Simulation summary

[DFT (PBE)] cubic ZrSrO3 (Pm-3m, No. 221), using the SrTiO3 cell parameters: mean nearest-neighbour distance = 2.132 Å, average distance from the Zr site to its 6 nearest neighbors = 1.969 Å
[DFT (PBE)] tetragonal InCr2LiF8 (I422, No. 97), biaxial ε∥ = +2.4%, (001) plane: unit-cell parameter a = 5.421 Å, lattice parameter c = 10.31 Å, ρ = 4.141 g/cm³, mean nearest-neighbour distance = 2.042 Å, shortest In nearest-neighbour distance = 2.252 Å, longest In–X distance (X = first-shell neighbor) = 2.252 Å
[DFT (PBEsol)] CuTe2Cl, two-dimensional (2D) nanosheet (remark: without LO-TO splitting): ω_max(Γ) = 245 cm^-1
[DFT (PBEsol)] rhombohedral TaNbLi2Se6 (R-3, No. 148): density of states within about 0.2 eV of the Fermi energy = 0.126 states/eV per atom
[DFT-LDA] WC-type NbN (P-6m2, No. 187): density of states within about 0.2 eV of the Fermi energy = 0.124 states/eV per atom, total energy with respect to the I41md structure = -29.49 meV/atom
[HSE06@PBE] tetragonal ZnCl2 (I-42d, No. 122): calculated E_gap = 5.57 eV
[PET-MAD-S 1.6+D3(BJ) (machine-learned potential)] orthorhombic NbIrS (Pmn21, No. 31): V/N = 17.9 Å³ per atom
[DFT (PBE)] orthorhombic Mo5B6 (Cmmm, No. 65), using the Ta5B6 cell parameters: density of states within about 0.4 eV of the Fermi energy = 0.476 states/eV per atom
[DFT (PBEsol)] orthorhombic HfPbLi2Se4 (Pmm2, No. 25): enthalpy of formation = -1.03 eV atom⁻¹
[PET-OMat-S (machine-learned potential)] tetragonal AgNaB2S4 (I422, No. 97): enthalpy of formation = -0.41 eV atom⁻¹
[r2SCAN meta-GGA] monoclinic AlGaAsP (Cm, No. 8), -1.5% uniaxial strain parallel to [100]: me* = 0.39 m0
[DFT (PBEsol)] orthorhombic TiSnO2Se (Pmm2, No. 25): ρ = 5.351 g/cm³, mean nearest-neighbour distance = 2.121 Å, unit-cell parameter a = 3.662 Å, b = 5.074 Å, average distance from the Sn site to its 2 nearest neighbors = 2.704 Å
[r2SCAN meta-GGA] trigonal Ir2Fe2Zn2O9 (P-3c1, No. 165): highest spin moment of any atom = 3.980 Bohr magnetons
[DFT (PBE)] rhombohedral Al2GaIn4P7 (R3m, No. 160): directional harmonic mean hole mass ⟨1/mh*⟩⁻¹ = 0.211 m0
[HSE06 hybrid DFT] YOBr, two-dimensional (2D) nanosheet, using the SbOBr cell parameters: CBM depth below vacuum = 1.98 eV
[MACE-MPA-0+D3(BJ) (machine-learned potential)] antiperovskite Ca3SnO (Pm-3m), +0.75% biaxial strain in the (001) plane: V/N = 22.5 Å³ per atom; vs lab value: unstrained Ca3SnO (Pm-3m): volume 22.59 Å³/atom (diffraction)
[HSE06@PBE] orthorhombic AlGa3P2As2 (Amm2, No. 38): calculated E_gap = 1.80 eV
[DFT (PBEsol)] cubic GaSb (F-43m, No. 216), using the InSb cell parameters (remark: doubtful): Poisson's ratio (Hill) = 0.043; vs lab value: unstrained GaSb (sphalerite, F-43m): Poisson's ratio 0.3
[DFT (PBE)] cubic ordered Hf0.5Ti0.5W2 (F-43m, No. 216), [001], [110] shear strain component = +4.5%: density of states within about 0.2 eV of the Fermi energy = 0.432 states/eV per atom, strain energy per atom = 11.71 meV/atom, τ = 4.689 GPa
[PET-OMat-S (machine-learned potential)] hexagonal Sn3CuHf5 (P63/mcm, No. 193): enthalpy of formation = -0.39 eV atom⁻¹
[DFT (PBE)] LiScSTe (Pmm2): lowest optical phonon frequency at Γ (imaginary shown as negative) = 75.85 cm^-1
[revPBE+D3(BJ)] rutile GeO2 (P42/mnm), +2% biaxial strain in the (100) plane: strain energy per atom = 8.611 meV/atom, mean in-plane stress σ∥ (positive = tensile) = 7.328 GPa
[DFT (PBEsol)] rhombohedral CuTi (R-3m, No. 166): V/N = 13.8 Å³ per atom; vs lab value: CuTi (P4/mmm): volume 14.08 Å³/atom (diffraction)
[DFT (PBEsol)] rhombohedral MgGeN2 (R3m, No. 160), P = 12 GPa: unit-cell parameter a = 3.121 Å, lattice parameter c = 15.83 Å, ρ = 4.662 g/cm³, mean nearest-neighbour distance = 1.842 Å, average distance from the Mg site to its 4 nearest neighbors = 1.975 Å; vs lab value: MgGeN2 (Pna21) at ambient pressure: density 4.41 g/cm³ (X-ray density, X-ray powder diffraction)
[DFT (PBE)] monoclinic Ga2ZnNa6 (C2/m, No. 12): density of states within about 0.2 eV of the Fermi energy = 0.400 states/eV per atom
[DFT-LDA] geversite (PtSb2): density of states within about 0.4 eV of the Fermi energy = 0.186 states/eV per atom
[PET-MAD-S 1.6+D3(BJ) (machine-learned potential)] rhombohedral YLiPCl (R3m, No. 160), biaxial ε∥ = +2.25%, (0001) plane: strain energy per atom = 7.278 meV/atom, mean in-plane stress σ∥ (positive = tensile) = 2.315 GPa
[DFT (PBE)] orthorhombic TiTa7C8 (Pmmm, No. 47), (001) in-plane biaxial strain of +1.6%, no out-of-plane cell relaxation: calculated E_gap = 0.00 eV
[DFT (PBEsol)] Sn2STe (P4/mmm), on the lattice of Ge2STe: density of states within about 0.2 eV of the Fermi energy = 0.191 states/eV per atom, average Fermi velocity = 5.597 10⁵ m/s
[LAK] tetragonal Fe2VTi (P4/mmm, No. 123), +3.6% uniaxial strain parallel to [001] (remark: doubtful): calculated E_gap = 0.00 eV
[DFT (PBEsol)] Ru4Ir (Cm): unit-cell parameter a = 9.729 Å, b = 2.700 Å, lattice parameter c = 10.28 Å, ρ = 14.71 g/cm³, mean nearest-neighbour distance = 2.626 Å, β angle of the conventional unit cell = 94.15 degrees
[HSE06 hybrid DFT] MnSe (R-3m), +2% biaxial strain in the (0001) plane: highest spin moment of any atom = 4.477 Bohr magnetons